First-principles data

With DFT-PBEsol, we obtain for Cs2PbGeBr6 in Fm-3m, cubic an enthalpy of formation of -1.33 eV/atom.
With HSE03, we obtain for the (110) surface of TlPbI3 in Cmcm (4.4 Å film) a computed electronic band gap of 2.16 eV. Experimentally, bulk TlPbI3 (Cmcm) has a band gap of 2.25 eV (single crystal).